DFT results

compound & symmetry & case & lab value & method & remark & result \\
\hline
platinum disulphide & - & two-dimensional crystal & - & GGA-PBEsol & - & E_vac − E_CBM 4.6 eV \\
ordered Cd0.25Zn0.75S & P3m1, No. 156 & - & - & GGA-PBEsol & - & mean atomic volume 20 A^3/atom \\
MoAg6 & Fm-3m, No. 225 & -1.5% [111] uniaxial strain & - & EAM (force field) & - & mean atomic volume 19 A^3/atom \\
Bi2RuTiO6 & P4/mmm, No. 123 & - & - & GGA-PBE & - & average DOS within approximately ±0.2 eV of the Fermi level 0.453 states/eV per atom; spin polarisation near the Fermi level -16.26 %; highest spin magnetic moment among all atomic sites 0.278 μB \\
B1 lead monotelluride & - & - & volume 29.18 Å³/atom (diffraction) & GGA-PBE & - & mean atomic volume 35 A^3/atom \\
Ta2NbCo9 & P4/mmm, No. 123 & at 5 GPa & - & GGA-PBE & - & relative volume variation -1.949 % \\
SnSi3C2Ge2 & Amm2, No. 38 & - & - & PET-OMAD-S (machine-learned potential) & without LO-TO splitting & highest optical phonon frequency at Γ 721 cm^-1 \\
Fe2IrGa & Fm-3m & - & - & SevenNet-l3i5 (machine-learned potential) & - & second-order elastic constant C11 147.0 GPa; second-order elastic constant C12 198.1 GPa; second-order elastic constant C44 62.95 GPa \\